DFT results

We ran r2SCAN on ZrPd₂Al₅ (space group I4/mmm) and found that its bulk modulus is 130 GPa. When TlCuTe(0001) (space group P6̄m2) is calculated with r2SCAN+rVV10, the E_surf is 0.3 J/m2. We ran r2SCAN on hafnium dissolved at low concentration in Ti₄CN₃ (space group Pm3̄m) and found that its enthalpy of solution of Hf is -1.98 eV, its Hf dissolution enthalpy under solute-saturated conditions is 0.28 eV and its Hf impurity relaxation volume Ω_rel is 5.0 Å³. When Na2Y2B2TeO10 (space group P21/c) is calculated with r2SCAN+rVV10, the bulk modulus is 108 GPa. We ran r2SCAN on SiS₂ (space group P2₁/c) and found that its high-frequency dielectric constant ε∞ (r2SCAN) is 4.36. When Hf₂InGa₂ (space group P4/mbm) is calculated with r2SCAN, the D_calc is 10.80 g/cm3, the E_coh is 4.57 eV/atom and the total density of states (TDOS) at EF is 0.309 per eV per atom. We ran r2SCAN on Sb₁₂SiO₂₀ (space group I23) and found that its calculated energy band gap is 2.8 eV. We ran DD-r2SCANH with spin-orbit coupling on CuGaSnSe₄ (space group I4̄) and found that its calculated energy band gap is 1.4 eV. Experimentally, CuGaSnSe4 (tetragonal) has a band gap of 1.42 eV. We ran RPBE on the (131) surface of Zr6CN2 (space group C2/m) and found that its ΔE_ads(CO) at the RPBE level is -3.64 eV. When ZnIn₂SnO₆ (space group Ibca) is calculated with DD-r2SCANH with spin-orbit coupling, the DD-r²SCANH Eg(min. direct) − Eg(fundamental) is 0.00 eV. When the (01-12) surface of LaAgO2 (space group R-3m) is calculated with r2SCAN, the ionization potential (IP) is 4.8 eV. We ran r2SCAN on ScRhAl (space group Pnma) and found that its cell volume per atom is 17 Å³ per atom. When La₃₅LuMo₆O₇₂ (space group P1) is calculated with HSE06, the calculated energy band gap is 3.7 eV. When Sc₃MgCu₄ (space group R3̄m) is calculated with r2SCAN, the ΔEf is -0.2 eV/atom. We ran HSEsol on Mg8Sn8Sb15O (space group C2) and found that its total magnetic moment per atom is 0.0 μ_B/atom. When Hf2Ti3Ga4 (space group P21/c) is calculated with r2SCAN, the D_calc is 8.32 g/cm3, the E_hull (compound itself excluded from the hull) is -10 meV atom⁻¹, the E_coh is 4.80 eV/atom and the total density of states (TDOS) at EF is 0.56 per eV per atom. We ran r2SCAN on NaAuGe (space group Imm2) and found that its cell volume per atom is 20 Å³ per atom. When NaAuGe (Imm2) is measured, the volume is 20.09 Å³/atom (diffraction). When CsYCdSe3 (space group Cmcm) is calculated with r2SCAN, the ΔEf is -1.6 eV/atom. We ran r2SCAN+rVV10, against HSE06's band edges on interstitial Zn in Cu2InGaTe2Se2 (space group C2) and found that its donor depth below Ec is 0.40 eV and its distance of the deepest charge transition level from the closer band edge is 0.40 eV. We ran the study of a defect (r2SCAN, against HSE06's band edges) on interstitial Li in Ga3AlO6 (space group P-1) and found that its E_form (mid-gap Fermi level, growth conditions favoring the defect) is 1.06 eV and its E_f(Li_i) at EF = E_VBM + Eg/2 with μ_Li at its elemental value is -1.28 eV. When a (101)-oriented surface of tetrataenite (FeNi) is calculated with r2SCAN (remark: on (101), next to Fe and Ni), the adsorption energy ΔE_ads of H₂ dissociated into neighboring fragments, calculated with r2SCAN is -1.24 eV. When the (11-2) surface of CaNi(SO4)2 (space group C2/m) is calculated with r2SCAN+U, the E_surf is 0.5 J/m2. We ran rev-vdW-DF2 on Ne₆₃Ag (space group Fm3̄m) (remark: the magnetic order is undecided) and found that its largest atom-resolved magnetic moment is 0.51 μB and its Js is 0.01 T. We ran r2SCAN, with HSE06's ε∞ on Gd₃FeO₆ (space group Cmc2₁) and found that its εs is 15. We ran r2SCAN on the (023) surface of V2Cr2C3 (space group Cmcm) and found that its E_surf is 2.2 J/m2. When Ti₄MoTe₄ (space group I4/m) is calculated with r2SCAN, the bulk modulus is 43 GPa. When ZnAl₂Te₄(100) (space group I4̄) is calculated with band alignment in G0W0 (on r2SCAN's bands) (remark: about 0.4 eV less on a face of like energy), the G0W0 ionization potential is 7.01 eV and the depth of the G0W0 conduction band minimum below the vacuum level at the most stable surface is 4.07 eV. When ZrTi₆Sn₄ (space group R3̄m) is calculated with r2SCAN+rVV10, the cell volume per atom is 19 Å³ per atom. When Zr₂BS (space group R3̄m) is calculated with r2SCAN+rVV10, the shear modulus is 104 GPa and the modulus of elasticity in tension is 254 GPa. When Sc₂CoAl₄Ge₂(001) (space group I4/mmm) (NSP calculation) is calculated with r2SCAN, the work function is 3.2 eV. We ran HSE06 on BaSrPb₂O₆ (space group Pmc2₁) and found that its calculated energy band gap is 1.1 eV. When BaPb₃ (space group P6₃/mmc) is calculated with r2SCAN, the bulk modulus is 30 GPa.